ZnSnO2 (P4/nmm) by DFT-LDA (remark: without LO-TO splitting) → ω_max(Γ) 584 cm⁻¹
AsNbO4 (No. 2) by DFT (PBEsol) (remark: without LO-TO splitting) → ω_max(Γ) 904 cm⁻¹
HgZnSSe (No. 156), (0001) plane strained biaxially by +1.6%, remaining dimensions unchanged by PET-MAD-S 1.6 (machine-learned potential) (remark: without LO-TO splitting) → ω_max(Γ) 295 cm⁻¹
CdHgTe2 (No. 156) by Stillinger-Weber (force field) (remark: without LO-TO splitting) → ω_max(Γ) 198 cm⁻¹
VTi3Si3Ge (No. 6) by PET-OMat-S (machine-learned potential) (remark: without LO-TO splitting) → ω_max(Γ) 444 cm⁻¹
GaAl6P7 (No. 8) by MACE-MPA-0+D3(BJ) (machine-learned potential) (remark: without LO-TO splitting) → ω_max(Γ) 452 cm⁻¹
SnPb2Si3Ge6 (P31m), -2.4% biaxial strain in the (0001) plane by DFT (PBEsol) (remark: without LO-TO splitting) → ω_max(Γ) 361 cm⁻¹
B2 AgMg by DFT (PBE) (remark: without LO-TO splitting) → ω_max(Γ) 195 cm⁻¹
BaMgF2Cl2 (No. 8) by PET-MAD-S 1.6 (machine-learned potential) (remark: without LO-TO splitting) → ω_max(Γ) 500 cm⁻¹
Ga4P2AsSb (No. 82) by PET-MAD-S 1.6+D3(BJ) (machine-learned potential) (remark: without LO-TO splitting) → ω_max(Γ) 359 cm⁻¹
CuPt-ordered InGaSb2 (No. 160), ε_biax = -2.4% in the (0001) plane by PBE+D3(BJ) (remark: without LO-TO splitting) → ω_max(Γ) 229 cm⁻¹
rock-salt NaF (No. 225), -2% [110] uniaxial strain by vdW-DF-cx (remark: without LO-TO splitting) → ω_max(Γ) 240 cm⁻¹; vs measured: unstrained NaF (Fm-3m): highest zone-centre phonon 250.5 cm⁻¹
WSeTe (No. 186) by r2SCAN+D3(BJ)-ATM (remark: without LO-TO splitting) → ω_max(Γ) 283 cm⁻¹
rutile TiO2 (No. 136), (001) plane strained biaxially by +1.5%, remaining dimensions unchanged by r2SCAN meta-GGA (remark: without LO-TO splitting) → ω_max(Γ) 776 cm⁻¹; vs measured: unstrained TiO2 (rutile, P42/mnm): highest zone-centre phonon 826 cm⁻¹ (Raman)
wurtzite GaP (No. 186), ε_biax = -1% in the (10-10) plane by DFT-LDA (remark: without LO-TO splitting) → ω_max(Γ) 388 cm⁻¹; vs measured: unstrained GaP (zinc blende, F-43m): highest zone-centre phonon 367 cm⁻¹ (Raman spectroscopy)
Cu2AlGaO4 (P-3m1) by PBE+U (remark: without LO-TO splitting) → ω_max(Γ) 742 cm⁻¹
Li2SbNbO6 (R-3), -0.75% uniaxial strain along [0001] by DFT (PBE) (remark: without LO-TO splitting) → ω_max(Γ) 782 cm⁻¹
Sr2HfZrO6 (No. 87) by DFT-LDA (remark: without LO-TO splitting) → ω_max(Γ) 827 cm⁻¹
InSbS3 (R3m) by PET-OMAD-S+D3(BJ) (machine-learned potential) (remark: without LO-TO splitting) → ω_max(Γ) 305 cm⁻¹
Mg2GeO4 (Fd-3m), +1% biaxial strain in the (110) plane by DFT (PBEsol) (remark: without LO-TO splitting) → ω_max(Γ) 731 cm⁻¹; vs measured: unstrained Mg2GeO4 (Fd-3m): highest zone-centre phonon 777 cm⁻¹ (powder, Raman)
CdTiPAs (No. 160), ε_biax = +2% in the (0001) plane by DFT (PBEsol) (remark: without LO-TO splitting) → ω_max(Γ) 422 cm⁻¹
CaAuAs (No. 194), ε_biax = +2% in the (10-10) plane by PET-OMat-S (machine-learned potential) (remark: without LO-TO splitting) → ω_max(Γ) 194 cm⁻¹
SrAlGe (No. 187), fixed BaAlGe cell by DFT (PBEsol) (remark: without LO-TO splitting) → ω_max(Γ) 338 cm⁻¹
GeSSe (No. 156) by PBE+D3(BJ) (remark: without LO-TO splitting) → ω_max(Γ) 350 cm⁻¹
Ga2Al2PAs3 (No. 115), (001) plane strained biaxially by +1%, remaining dimensions unchanged by r2SCAN meta-GGA (remark: without LO-TO splitting) → ω_max(Γ) 417 cm⁻¹
Cd3In (No. 221) by r2SCAN meta-GGA (remark: without LO-TO splitting) → ω_max(Γ) 118 cm⁻¹
4H-Si by DFT-LDA (remark: without LO-TO splitting) → ω_max(Γ) 518 cm⁻¹; vs measured: Si (Fd-3m): highest zone-centre phonon 520 cm⁻¹ (Raman scattering)
Ga7AlAs8 (No. 115) by GFN1-xTB (tight binding) (remark: without LO-TO splitting) → ω_max(Γ) 335 cm⁻¹
BN, free-standing 2D crystal, strained +2% along both in-plane axes by DFT (PBEsol) (remark: without LO-TO splitting) → ω_max(Γ) 1252 cm⁻¹
RuCuAl4 (No. 123) by DFT (PBEsol) (remark: without LO-TO splitting) → ω_max(Γ) 397 cm⁻¹
Cu2HgBr4 (No. 121) by DFT (PBEsol) (remark: without LO-TO splitting) → ω_max(Γ) 176 cm⁻¹
tetragonal YC2 by optB88-vdW (remark: without LO-TO splitting) → ω_max(Γ) 1654 cm⁻¹